Simulation summary

Ca₂AlTaO₆ (R3̄) by HSE06 -> calculated Eg^dir 5.93 eV, ρ_calc 5.75 g cm⁻³, energy relative to competing phases 9 meV per atom
NaSn₂BS₆ (I4̄2d) by HSE06 -> calculated Eg^dir 3.04 eV
CsRhSn₂S₆ (C2/m) by PBE -> calculated Eg^dir 1.77 eV
MnSb2O6 (P-31m) by PBE -> calculated Eg^dir 0.50 eV; vs experimental value: MnSb2O6 (P321): band gap 1.78 eV (nanostructure, photoacoustic spectroscopy)